DFT results

orthorhombic LaEuO2I2 (Pmma); the Hubbard-I limit (on PBEsol, with multiplets scaled to measurement); charge-transfer energy from the filled bands to the 4f shell 2.3 eV; valence of the lanthanide in the Hubbard-I limit 3
tetragonal Ba2EuTaO6 (I4/m); the Hubbard-I limit (on PBEsol, with multiplets scaled to measurement); charge-transfer energy from the filled bands to the 4f shell 3.3 eV; valence of the lanthanide in the Hubbard-I limit 3
monoclinic EuTiO3Cl (C2/m); the Hubbard-I limit (on PBEsol, with multiplets scaled to measurement); charge-transfer energy from the filled bands to the 4f shell 3.2 eV; valence of the lanthanide in the Hubbard-I limit 3
Sr2EuTaO6 (R-3); the Hubbard-I limit (on PBEsol, with multiplets scaled to measurement); charge-transfer energy from the filled bands to the 4f shell 3.37 eV; valence of the lanthanide in the Hubbard-I limit 3